DFT results

Q: What does r2SCAN meta-GGA give for Ga3Al5P7As (R3m) (+1.5% equibiaxial strain in (0001))?
A: The volume is 21.2 Å³/atom.

Q: What does PET-OMAD-S (machine-learned potential) give for In3AsSb2 (P-3m1) (under uniaxial strain of -0.8% in the [0001] direction)?
A: The volume is 25.7 Å³/atom.

Task: estimate the MS2 result for Ta3WC4 (Pm-3m).
Answer: volume 10.8 Å³/atom

Q: What does HSE06 hybrid DFT give for In2GaAs3 (P-4m2)?
A: The volume is 26.6 Å³/atom.

Task: estimate the HSE06 hybrid DFT result for Zn7S5SeTe (R3m) (under uniaxial strain of +1% in the [0001] direction).
Answer: volume 21.7 Å³/atom

Q: What does SevenNet-0 (machine-learned potential) give for CrSn2 (P6_222) (+1.5% equibiaxial strain in (0001))?
A: The volume is 22.3 Å³/atom.
When unstrained CrSn2 (Fddd) is measured, the volume is 19.68 Å³/atom (diffraction).

Q: What does DFT (PBEsol) give for ZnPbTeO6 (P312)?
A: The volume is 11.9 Å³/atom.

Task: estimate the DFT (PBEsol) result for Sr2Co3Sb4 (P-4m2).
Answer: volume 22.3 Å³/atom

Task: estimate the DFT-LDA result for Co4CuIn (F-43m) (remark: doubtful).
Answer: volume 11.8 Å³/atom

Task: estimate the rev-vdW-DF2 result for CuAs2O4 (P4_2/mbc) (-1.5% equibiaxial strain in (110)).
Answer: volume 14.6 Å³/atom
Experimentally, unstrained CuAs2O4 (P42/mbc) has a volume of 14.69 Å³/atom (diffraction).

Q: What does DFT (PBEsol) give for NbIr2Al (Fm-3m)?
A: The volume is 15.0 Å³/atom.

Task: estimate the HSE06+D3 result for C5H5FIN (P2_1/m) (at a pressure of 3 GPa).
Answer: volume 11.3 Å³/atom

Task: estimate the HSE06 hybrid DFT result for LaInS2 (R-3m) (+3% biaxial strain in the (0001) plane).
Answer: volume 30.0 Å³/atom

Q: What does HSE06 hybrid DFT give for SrAuSe2 (C2/m) (remark: doubtful: the cells may differ in a second way, such as a distortion that only some of them made, so their differences needn't come from the stated change)?
A: The volume is 26.8 Å³/atom.

Task: estimate the r2SCAN meta-GGA result for HfZrW2Si4 (Pmmm).
Answer: volume 15.8 Å³/atom

Task: estimate the DFT-LDA result for purple plague (AuAl2) (Fm-3m) (-2% equibiaxial strain in (111)).
Answer: volume 17.3 Å³/atom
Measurements on unstrained AuAl2 (Fm-3m) find a volume of 18.00 Å³/atom (diffraction).

Q: What does PET-OMat-S (machine-learned potential) give for Ta2IrAl5 (C2/m)?
A: The volume is 16.1 Å³/atom.

Q: What does DFT (PBEsol) give for CsOsBr6 (R-3m) (at a pressure of 1 GPa)?
A: The volume is 32.7 Å³/atom.

Q: What does DFT-LDA give for Ga2SeS (P-6m2)?
A: The volume is 22.3 Å³/atom.

Task: estimate the rVV10 result for PuB6 (P4/mmm).
Answer: volume 9.9 Å³/atom
Experiment gives PuB6 (Pm-3m) a volume of 10.14 Å³/atom (diffraction).

Task: estimate the HSE06 hybrid DFT result for Al3NiPt (P3m1).
Answer: volume 14.8 Å³/atom

Task: estimate the SevenNet-0 (machine-learned potential) result for TaPt3 (Pm-3m) (-1% biaxial strain in the (110) plane).
Answer: volume 15.9 Å³/atom
In the lab, unstrained TaPt3 (Pmmn) shows a volume of 15.39 Å³/atom (diffraction).

Task: estimate the PET-OMat-S (machine-learned potential) result for antiperovskite Sc3PbB.
Answer: volume 20.5 Å³/atom
When it is measured, the volume is 19.75 Å³/atom (diffraction).

Task: estimate the MACE-MPA-0+D3(BJ) (machine-learned potential) result for NbOBrI2 (C2/m).
Answer: volume 29.6 Å³/atom

Q: What does r2SCAN meta-GGA give for Cd2Ge2PBi2As (P1)?
A: The volume is 28.8 Å³/atom.

Q: What does BLYP give for ScAuIn (P-62m)?
A: The volume is 22.1 Å³/atom.

Task: estimate the BEEF-vdW result for VWFe4 (F-43m) (remark: doubtful).
Answer: volume 12.2 Å³/atom

Task: estimate the PBEsol+D3(BJ) result for SeS2 (Pa-3).
Answer: volume 18.7 Å³/atom

Q: What does r2SCAN+rVV10 give for TiSn3S4Se4 (Pm)?
A: The volume is 24.1 Å³/atom.

Q: What does DFT (PBEsol) give for Ce2S2Te (P-3m1)?
A: The volume is 27.1 Å³/atom.

Q: What does DFT (PBEsol) give for SrPd3Li2 (P6/mmm)?
A: The volume is 17.2 Å³/atom.

Q: What does PET-OMat-S (machine-learned potential) give for Cr2Mn3Al (P4/mmm) (at a pressure of 10 GPa)?
A: The volume is 11.0 Å³/atom.